First-principles data

compound	space group	system	observed	theory	mean atomic volume [A^3/atom]
ScCuOTe	Pmm2	-	-	PBE	18.7
B2 MgAu	Pm-3m	-	volume 17.31 Å³/atom (diffraction)	EAM (force field)	19.1
CoPt2NiAl4	I4mm	-	-	SevenNet-l3i5 (machine-learned potential)	13.4
Mg2PCl	R3m	-	-	MACE-MPA-0 (machine-learned potential)	25.4
Ge2CO2	I-4m2	-	-	LDA+U	11.4
Ta3Ga	Cmmm	-	-	PBEsol	17.1
Hf2Zr3TaN6	P3m1	-	-	PBE	11.7
gray antimony (Sb)	-	-1% biaxial strain in the (0001) plane	unstrained Sb (R-3m): volume 29.99 Å³/atom (78 K, diffraction)	PBE	32.3
RuCoPtSi6	Cmcm	-	-	MACE-MPA-0 (machine-learned potential)	14.8
Mn2OS	R-3m	spins alternating (10-10) planes	-	LDA	12.2
zinc-blende GaAs	F-43m	-2% biaxial strain in the (001) plane	unstrained GaAs (F-43m): volume 22.59 Å³/atom (diffraction)	MACE-MPA-0 (machine-learned potential)	23.2
SnSi7	P-4m2	-	-	PET-OMat-S (machine-learned potential)	22.1
SrAl2TiO6	I-42m	-	-	SevenNet-0 (machine-learned potential)	10.2
Ta (tantalum metal)	Im-3m	-	volume 18.06 Å³/atom (diffraction)	RPBE	18.6
Li2Cu2SeTe	P4mm	-	-	PBEsol	16.9
SiGe	P-6m2	-1% biaxial strain in the (10-10) plane	-	PET-OMat-S (machine-learned potential)	21.6
MoWS4	P-6m2	at 1 GPa	-	GFN1-xTB (tight binding)	17.0
BaSrTi2O6 (BST 50/50)	Amm2	-	-	PBEsol	12.2
nitratine (nitrate of soda)	R-3c	at 1.5 GPa	NaNO3 (R-3c) at ambient pressure: volume 12.48 Å³/atom (293 K, diffraction)	PBE	12.4
HfPtSe4	P2/m	-	-	vdW-DF-C09	22.7
Mg2PBr	P-6m2	-	-	PBEsol	24.2
Mg2AsCl	R3m	-	-	PET-MAD-S 1.6 (machine-learned potential)	26.4
SrBaRu2O6	P4/mmm	-	-	PBEsol	12.3
Lu2AsPO8	I-4m2	-0.8% biaxial strain in the (100) plane	-	PBEsol	11.7
VFeP	F-43m	-	-	SCAN	12.4
MnPtSe2	P-3m1	-	-	SevenNet-0 (machine-learned potential)	19.4
LiRhO2	R-3m	-	-	WC	11.8
GaAlN2	P3m1	+1.5% uniaxial strain along [0001]	-	PET-OMat-S (machine-learned potential)	11.3
GeS (germanium(II) sulfide)	P63mc	-	GeS (Pnma): volume 20.54 Å³/atom (diffraction)	vdW-DF-C09	24.9
hexagonal pentatantalum trisilicide	P63/mcm	-	Ta5Si3 (I4/mcm): volume 15.76 Å³/atom (diffraction)	PET-OMat-S (machine-learned potential)	16.1
In2Hf2O5Se2	I4/mmm	at 4 GPa	-	r2SCAN	16.6
CdMnS2	Cm	-	-	PET-OMat-S (machine-learned potential)	24.1